monoclinic ordered Sn0.75Ge0.25Se (Pm, #6) | r2SCAN+rVV10 | atomic volume 26.3 Å³ per atom
Cs3KHg2F9 (P-3m1) | r2SCAN meta-GGA | atomic volume 20.0 Å³ per atom
hexagonal AsFeO4 (P6_422, #181) | r2SCAN+U | atomic volume 17.9 Å³ per atom [lab value: AsFeO4 (P21/c): volume = 12.36 Å³/atom (diffraction)]
C7H15BF3N3O3S (P-1) | r2SCAN+rVV10 | atomic volume 9.1 Å³ per atom
tetragonal Ni6S2Si (I4mm, #107) | r2SCAN meta-GGA | atomic volume 11.9 Å³ per atom
orthorhombic In9La11Pt4 (Cmmm, #65) | r2SCAN meta-GGA | atomic volume 28.2 Å³ per atom
orthorhombic Ba3GePd3 (Cmcm, #63) | r2SCAN meta-GGA | atomic volume 27.6 Å³ per atom
orthorhombic Cs2Mg3Te4 (Ibam, #72) | r2SCAN+rVV10 | atomic volume 37.4 Å³ per atom
tetragonal AlO4SmSr (I4mm, #107) | r2SCAN meta-GGA | atomic volume 12.1 Å³ per atom
Sc4CoPdCu2 (R-3m) | r2SCAN meta-GGA | atomic volume 16.9 Å³ per atom
cubic BiPdS (P2_13, #198) | r2SCAN meta-GGA | atomic volume 21.3 Å³ per atom
monoclinic Ca2PuSe4Sr (P2/m, #10) | r2SCAN+rVV10 | atomic volume 27.0 Å³ per atom
triclinic Co4FeLa2O15Sr3 (P1, #1) | r2SCAN+U | atomic volume 11.4 Å³ per atom
tetragonal Ag2Au9In (P4/mmm, #123) | r2SCAN meta-GGA | atomic volume 17.8 Å³ per atom
CeNiSnH (Pnma) | r2SCAN meta-GGA | atomic volume 16.8 Å³ per atom [lab value: CeNiSnH (Pna21): volume = 16.80 Å³/atom (diffraction)]
triclinic C18H18N2 (P-1, #2) | r2SCAN+rVV10 | atomic volume 9.0 Å³ per atom [lab value: volume = 9.76 Å³/atom (200 K, diffraction)]
tetragonal EuO8ThV2 (I-4m2, #119) | r2SCAN meta-GGA | atomic volume 14.6 Å³ per atom
monoclinic CaF5Tl (C2/c, #15) | r2SCAN meta-GGA | atomic volume 16.9 Å³ per atom
FrYZnTe3 (Cmcm) | r2SCAN+rVV10 | atomic volume 36.4 Å³ per atom
MnPd3Zn (Cmcm) | r2SCAN meta-GGA | atomic volume 14.5 Å³ per atom
rhombohedral ordered Hf0.75Ti0.25S2 (R-3m, #166) | r2SCAN+rVV10 | atomic volume 22.2 Å³ per atom
orthorhombic ClO2SbSr (Cmcm, #63) | r2SCAN meta-GGA | atomic volume 18.8 Å³ per atom
monoclinic Cl6H2V (C2, #5) | r2SCAN+U+rVV10 | atomic volume 23.7 Å³ per atom
triclinic C11H12ClO4P (P-1, #2) | r2SCAN+rVV10 | atomic volume 9.8 Å³ per atom
Rb3Ca2NpS6 (C2/m) | r2SCAN+rVV10 | atomic volume 27.4 Å³ per atom
rhombohedral Cl10RaSr4 (R-3m, #166) | r2SCAN+rVV10 | atomic volume 29.3 Å³ per atom
SrS2O6 (R3) | r2SCAN+rVV10 | atomic volume 18.3 Å³ per atom
trigonal Ba3CaN6P2 (P-3m1, #164) | r2SCAN meta-GGA | atomic volume 18.5 Å³ per atom
Ba2CdTe3 (Pnma) | r2SCAN+rVV10 | atomic volume 37.4 Å³ per atom [lab value: volume = 37.20 Å³/atom (293 K, diffraction)]
hexagonal Al3PtRh2Zr3 (P-62m, #189) | r2SCAN meta-GGA | atomic volume 17.4 Å³ per atom
orthorhombic CuIP4Se4 (Cmce, #64) | r2SCAN+rVV10 | atomic volume 27.3 Å³ per atom
orthorhombic NZnZr3 (Cmcm, #63) | r2SCAN meta-GGA | atomic volume 17.1 Å³ per atom